Computed values

PBE+D3(BJ) run on InBNAs [Cm] finished: mean distance from the As site to its 2 nearest neighbours = 1.987 Å
HSE06 run on tetragonal LuNbO4 [P-4m2], at p = 20 GPa finished: theoretical smallest direct gap = 3.562 eV
PBE+U run on tetragonal Ca2Ni2SiO7 [P-42_1m] finished: energy of formation = -2.33 eV/atom
rev-vdW-DF2 run on Sn4S3Se [Imm2], -3% uniaxial strain along [100] (remark: doubtful: the k-points may have missed a band edge, or a crossing of bands) finished: theoretical band gap = 0.17 eV; vs expt.: SnS0.75Se0.25 (alloy, orthorhombic, Pnma): smallest direct gap 1.2 eV (film, UV-Vis transmission)
PBE+U run on rhombohedral AgMn3NbO6 [R-3c] finished: energy of formation = -1.93 eV/atom
PBEsol run on hexagonal TaNb2CN2 [P-6m2] finished: lattice constant a = 2.961 Å, lattice constant c = 8.559 Å, density = 10.40 g/cm³, mean distance to the nearest neighbour = 2.210 Å, shortest distance from N to its first shell of neighbours = 2.202 Å, longest distance from N to its first shell of neighbours = 2.259 Å
PBEsol run on rhombohedral Li2TaNbO6 [R3], R3 ordering, 77% unlike pairs finished: volume = 10.7 Å³/atom
PBE run on tetragonal SrCaCu2Bi4 [P4mm] finished: energy of formation = -0.37 eV/atom
PET-MAD-S 1.6 (machine-learned potential) run on rhombohedral NbSi4C5 [R3m] finished: energy of formation = -0.19 eV/atom
rSCAN run on Hf6VSiC4 [P-6m2] finished: density of states within about 0.4 eV of the Fermi level = 0.448 states/eV per atom, spin polarisation near the Fermi level = 11.62 %, largest spin moment on one atom = 1.804 μB
HSE06 run on trigonal In2GaAl3N6 [P31m], P31m ordering, 67% unlike pairs finished: theoretical band gap = 2.61 eV
MACE-MPA-0 (machine-learned potential) run on hexagonal SnSiO4 [P6_3mc] (remark: without LO-TO splitting) finished: top optical phonon = 1084 cm-1
PBEsol run on tetragonal Mg2ZnO3 [I4/mmm] finished: hole mass (harmonic mean over directions) = 0.833 m_e
PBE run on rhombohedral Y2ScInN4 [R3m] finished: mean electron mass = 0.38 m_e
PBE run on HfSnSe2Te2, 2D slab (remark: doubtful) finished: density of states within about 0.2 eV of the Fermi level = 0.189 states/eV per atom
rev-vdW-DF2 run on hexagonal TaMoSe4 [P-6m2], (0001) biaxial strain, ε = +2.4% finished: volume = 22.1 Å³/atom
r2SCAN run on trigonal HfTiVN3 [P3m1], at p = 8 GPa finished: change in volume = -2.664 %
PBE run on PdNiGeSi [Pm] finished: energy of formation = -0.40 eV/atom
r²SCAN+rVV10 run on Na9Sn4 [Cmcm] finished: volume = 27.5 Å³/atom; vs expt.: volume 28.99 Å³/atom (diffraction)
PBE run on PbHfO2S [P4/mmm], at 10 GPa finished: lattice constant a = 4.062 Å, lattice constant c = 5.003 Å, density = 9.046 g/cm³, mean distance to the nearest neighbour = 2.293 Å, shortest distance from S to its first shell of neighbours = 2.501 Å, longest distance from S to its first shell of neighbours = 2.872 Å
r2SCAN run on monoclinic NbWAs2P2 [Cm], uniaxially strained by +3% along [001] finished: lattice constant a = 8.926 Å, lattice constant b = 3.282 Å, lattice constant c = 7.848 Å, density = 8.052 g/cm³, mean distance to the nearest neighbour = 2.518 Å, shortest distance from Nb to its first shell of neighbours = 2.598 Å
PBE run on Ti3C2Ge [P63/mmc], +2.4% biaxial strain in the (0001) plane finished: volume = 12.8 Å³/atom
PBE run on rhombohedral BiFeO3 [R3c], (0001) biaxial strain, ε = +0.5% finished: volume = 12.9 Å³/atom; vs expt.: unstrained BiFeO3 (R3c): volume 12.36 Å³/atom (296 K, diffraction)
r2SCAN run on Ni [Fm-3m] finished: net moment = 0.73 μB/atom; vs expt.: saturation moment per atom 0.605 μB
PBE+D3(BJ) run on hexagonal ZnIn2S4 [P6_3mc], uniaxially strained by -1% along [1-100] finished: energy relative to the unstrained cell = 0.555 meV/atom, uniaxial stress, positive in tension = -0.781 GPa
PBEsol run on Nb3Al5 [Pmmm], -0.75% biaxial strain in the (001) plane finished: longest distance from Al to its first shell of neighbours = 3.026 Å, strain normal to the (001) plane = 0.671 %
HSE06@PBE run on MgPbO2, 2D slab, biaxially strained in plane by +2% (remark: doubtful) finished: ionization energy = 5.16 eV
PET-MAD-S 1.6 (machine-learned potential) run on rhombohedral SiGe [R-3m], uniaxially strained by +2% along [11-20] finished: lowest optical phonon at the zone centre (negative if imaginary) = 90.44 cm⁻¹
PBEsol run on hexagonal Ru6Ge2Si [P-6], (0001) biaxial strain, ε = -0.5% finished: density of states within about 0.2 eV of the Fermi level = 0.799 states/eV per atom, energy relative to the unstrained cell = 0.955 meV/atom, mean in-plane stress, positive in tension = -2.122 GPa
revPBE+D3 run on cubic Mg3ZnO4 [Pm-3m] (remark: doubtful: it includes the strain energy of another functional's geometry) finished: energy of formation = -2.33 eV/atom
HSE06@PBE run on hexagonal WMoTe4 [P-6m2], (0001) biaxial strain, ε = +0.8% finished: theoretical band gap = 1.08 eV
LDA (VWN) run on In2ClI [Amm2] finished: mean electron mass = 0.25 m_e